* rock-salt hafnium monocarbide [Fm-3m], neutral boron in an interstitial position (B_i), 32-atom cell, Hf-rich: LDA (remark: doubtful: it includes the strain energy of another functional's geometry) defect formation energy 2.19 eV
* InAlN2 [P3m1], neutral In vacancy, 36-atom cell, from the pure elements: LDA (remark: doubtful: it includes the strain energy of another functional's geometry) defect formation energy 6.45 eV
* α-silicon nitride [P31c], neutral silicon interstitial (Si_i), 28-atom cell: PBEsol largest shift of a host atom 0.294 Å
* Pt6Si3Ge [C2/m]: PBEsol energy of formation -0.63 eV/atom
* BiY3O4SeS [Amm2]: PBEsol transverse speed of sound in a polycrystal 2.098 km/s, elastic Debye temperature 273.6 K
* LuAP (LuAlO3) [R3c]: PBE static permittivity 18.5; vs experiment: LuAlO3 (hexagonal): static permittivity = 10 (film, accumulation capacitance)
* TaWSSe3 [P3m1], Nb substituting for W, 25% Nb: r²SCAN+rVV10 density of states within about 0.4 eV of the Fermi level 0.435 states/eV per atom
* SnGeO4 [Pmn21], neutral Ge vacancy, 24-atom cell: optB88-vdW calculated widest gap near the Fermi level 1.000 eV, calculated gap between filled and empty levels 0.000 eV
* indium gallium aluminum phosphide (InGaAlP3) [Cm], neutral indium on the phosphorus site (InP) (next to 2 Al, 1 Ga and 1 In), under +1.6% of biaxial strain in the (100) plane (on the ordered crystal's own axes), 36-atom cell: PBEsol mean outward shift of the defect site's first shell of neighbours 0.196 Å, largest shift of a host atom 0.253 Å
* hafnium zirconium titanium oxide (HfZrTi2O8) [Pm]: r²SCAN0 calculated band gap 5.47 eV
* lead tin selenide (Pb2SnSe3) [P2/m], neutral hydrogen in an interstitial position (H_i), 24-atom cell, from the pure elements: PBEsol (remark: doubtful) defect formation energy 1.05 eV
* pilsenite (Bi4Te3), (11-20)-oriented surface, 6.7 Å film: PBE+D3 (remark: doubtful: it includes the strain energy of another functional's geometry) surface energy 0.59 J/m2
* Si3GeSn2 [Imm2], (100)-oriented surface, 8.2 Å film, hydrogen-capped: PBEsol electron affinity 3.64 eV
* tungsten dioxide (WO2) [P6_3/mmc], 2D sheet, 1 layer: LDA ionization energy 6.72 eV
* brucite-type H2CdO2: PBEsol+D3(BJ) volume 9.2 Å³/atom; vs experiment: H2CdO2 (Cm): volume = 9.85 Å³/atom (diffraction)
* GaAlN2 [P3m1]: PBEsol lattice constant a 3.147 Å, lattice constant c 5.096 Å
* yttrium gallium aluminum nitride (YGaAlN3) [Cm], zinc-for-aluminum substitution (ZnAl), 1 in 6: r2SCAN calculated widest gap near the Fermi level 2.629 eV, calculated gap between filled and empty levels 0.000 eV
* TlBiF4 [P-421m]: SevenNet-0 (machine-learned potential) shear modulus (Hill average) 7.98 GPa, Young's modulus (Hill average) 22.08 GPa, elastic constant C11 36.85 GPa, elastic constant C12 26.75 GPa, elastic constant C13 27.51 GPa, elastic constant C33 53.31 GPa
* titanium rhenium silicide (TiReSi) [P-62m], (10-10)-oriented surface, 13.7 Å film: PBEsol work function 4.58 eV
* gallium(II) sulfide (GaS), antimony-for-sulfur substitution (SbS) in a sheet, 1 in 18: PBE (remark: doubtful) electron affinity 5.81 eV
* GeBiSbTe4 [P2_1/m], 2D sheet, 1 layer: LDA ionization energy 5.22 eV
* NiPtGeSi [P2_1/m], neutral platinum-site vacancy (VPt), 32-atom cell, from the pure elements: PET-OMat-S (machine-learned potential) defect formation energy 2.04 eV
* GeSSe, neutral sulfur-site vacancy (VS) in a sheet, 36-atom cell: HSE03 (remark: doubtful: the step to a band edge, which was taken from another method's bands, may not hold here) calculated widest gap near the Fermi level 0.431 eV, calculated gap between filled and empty levels 0.000 eV
* Ru2CoNiAl4 [R-3m], Mo substituting for Ru, 1 in 8: PET-OMat-S (machine-learned potential) substitution energy 2.09 eV
* lithium iron phosphide (LiFeP) [P4/nmm]: PBEsol density of states within about 0.4 eV of the Fermi level 0.548 states/eV per atom
* HfTaN2 [P-6m2], (11-20) surface, 9.0 Å film: PBEsol work function 4.16 eV
* magnesium indium antimonide (Mg4InSb) [R-3m], neutral antimony on the indium site (SbIn), 24-atom cell, from the pure elements: PBEsol defect formation energy -0.32 eV
* ScAuSSe [P3m1]: HSE06 calculated band gap 0.67 eV
* body-centered tetragonal indium, (100)-oriented surface, 6.7 Å film: LDA (remark: doubtful: it includes the strain energy of another functional's geometry) surface energy 0.56 J/m2; vs experiment: In (I4/mmm): mean surface energy = 0.63 J/m² (generally measured just below the melting point)
* BaBiO2Cl [Cmcm]: PBEsol energy of formation -2.11 eV/atom
* platinum palladium germanide (PtPdGe2) [Pmn2_1], (100)-oriented surface, 5.5 Å film: PBEsol surface energy 1.38 J/m2
* molybdenum tungsten telluride (Mo3WTe8), 2D sheet: PBE density of states within about 0.4 eV of the Fermi level 0.282 states/eV per atom, energy of mixing from MoTe2 and WTe2 as such sheets -0.491 meV/atom